Task: estimate the PBEsol result for Au1 Cs2 F6 Li1 in I4/mmm (strained +6.75% in shear between [110] and [001]).
Answer: energy relative to the unstrained structure 3.731 meV/atom and shearing stress 1.029 GPa

Q: What does PET-OMAD-S (machine-learned potential) give for Ba3MgZn2Cu6 in C2/m?
A: The bulk modulus K is 43 GPa.

Q: What does rVV10 give for ordered W₀.₂₅Mo₀.₇₅S₁.₅Te₀.₅ in P3m1 (biaxially strained by +2.4% in the (0001) plane, cell otherwise fixed)?
A: The lowest optical-branch frequency at the BZ center (negative for an imaginary mode) is 14.75 1/cm.

As measured, Sr2InNbO6 (P21/c) has a volume of 13.36 Å³/atom (diffraction).
Q: What does optB88-vdW give for Sr2InNbO6 in Fm-3m?
A: The cell volume per atom is 14.0 Å³ per atom.